Simulation summary

When VO2F (Cc) is calculated with r²SCAN+U+rVV10, the formation energy is -2.4 eV/atom.
When the manganese tungsten fluoride MnWF6 (R-3) is calculated with r²SCAN+U, the calculated band gap is 2.3 eV.
We ran the learned potential PET-OMATPES, at its own relaxed structure and not DFT's on GdCrN6H12 (R-3) and found that its volume in a learned potential, at its own relaxed structure is 7.93 Å³ per atom, its formation energy in a learned potential, at its own relaxed structures is -0.516 eV per atom and its energy above rivals in a learned potential, at its own relaxed structures is 14 meV per atom.
When Gd2Cu6P5 (I4/mmm) is calculated with r2SCAN, the volume is 15 Å³/atom.
We ran r²SCAN+U on MnFeO2(OH)2 (P21) and found that its density is 4.34 g/cm³.
When BaP2N4 (Imm2) is calculated with DD-r²SCANH with spin-orbit coupling, the calculated band gap is 5.9 eV.
When the lithium magnesium thorium nitride Li2MgTh2N4 (R-3m) is calculated with HSE06+D3, the magnetic moment is 0.0 μB/atom.
When K3Au3Sb2 (R-3m) is calculated with HSEsol, the magnetic moment is 0.0 μB/atom.
We ran PBE on the copper scandium titanium sulfide CuScTiS4 (Imma) and found that its volume is 19 Å³/atom.
We ran r2SCAN on the iridium germanide IrGe (P63/mmc) and found that its density is 13.60 g/cm³, its energy above competing phases is 59 meV/atom, its cohesive energy is 5.78 eV/atom and its states at Fermi level is 0.34 per eV per atom.
When Zn3NiS4 (Pm-3m) is calculated with r2SCAN, the largest atomic moment is 1.32 μB, the magnetisation is 0.00 T and the lead of parallel spins over the best other order is -332 meV per magnetic atom.
When the sodium manganese oxide NaMn3O6 (P1) is calculated with PBE, the density is 4.17 g/cm³ and the cohesive energy is 4.85 eV/atom.
We ran r²SCANh on the lead zirconium tin oxide PbZr2SnO6 (R3m) and found that its calculated least direct gap is 3.62 eV, its density is 6.85 g/cm³ and its energy above competing phases is 138 meV/atom.
We ran r2SCAN on the hafnium platinum oxide Hf6Pt2O (I4/mmm) and found that its magnetic moment is 0.0 μB/atom.
When the thorium tantalum nitride ThTa2N4 (Pmm2) is calculated with r2SCAN, the volume is 14 Å³/atom.
When ordered CaMnSn0.5Ge0.5 (P4mm) is calculated with r²SCAN+rVV10, the formation energy is -0.6 eV/atom.
We ran HSE06 on Li2BaGeS4 (I-42m) and found that its calculated least direct gap is 3.25 eV. In the lab, it shows a band gap of 3.66 eV (powder).
We ran HSE06 on the hafnium tin oxide Hf2SnO6 (P42/mnm) and found that its calculated band gap is 4.7 eV.
When the nickel platinum hydride Ni2PtH5 (I-4m2) is calculated with r2SCAN, the magnetic moment is 0.0 μB/atom.
When the potassium strontium tantalum oxide KSrTaO4 (P3m1) is calculated with HSE06, the volume is 19 Å³/atom.
We ran r²SCAN+U+V (U and V by linear response) on TcOF2 (Cc) (element: Tc) and found that its largest moment of an atom by r2SCAN+U+V is 1.43 μB.
When Sr2NbO4 (I4/mmm) is calculated with r2SCAN, the density is 5.39 g/cm³, the cohesive energy is 6.10 eV/atom and the states at Fermi level is 0.22 per eV per atom.
We ran r2SCAN on the sodium cadmium sulfide Na6Cd2S5 (Imm2) and found that its calculated band gap is 2.4 eV.
We ran HSEsol on the rubidium beryllium gold sulfide RbBeAuS2 (Cccm) and found that its calculated band gap is 1.9 eV.
We ran r²SCAN fit to orders, Monte Carlo on the rubidium manganese chromium fluoride RbMnCrF6 (F-43m) (transition: Curie) and found that its Curie temperature by the fit to orders is 79 K.
When the lithium protactinium arsenide Li2PaAs2 (P-3m1) is calculated with r2SCAN (remark: the magnetic order is undecided), the largest atomic moment is 0.92 μB, the magnetisation is 0.00 T and the lead of parallel spins over the best other order is -0.7 meV per magnetic atom.
When intermetallic Dy2PtAu3In2 (P-4m2) is calculated with PBE, the shear modulus is 16.1 GPa and the Young's modulus is 46 GPa.
We ran r²SCAN+rVV10 on the rubidium iron bromide RbFe2Br7 (C2) and found that its energy above competing phases is 1 meV/atom.
When ZrSiB (P63/mmc) is calculated with r2SCAN, the formation energy is -0.6 eV/atom.
We ran r²SCAN+U fit to orders, Monte Carlo on Lu2NiMnO6 (P21/c) and found that its Curie temperature by the fit to orders is 87 K. In the lab, it shows a Curie temperature of 45 K.
We ran r2SCAN on the lead copper nickel fluoride PbCuNiF6 (P21) and found that its formation energy is -2.2 eV/atom.
We ran r2SCAN on the potassium lithium oxide KLiO (P4/nmm) and found that its formation energy is -1.6 eV/atom.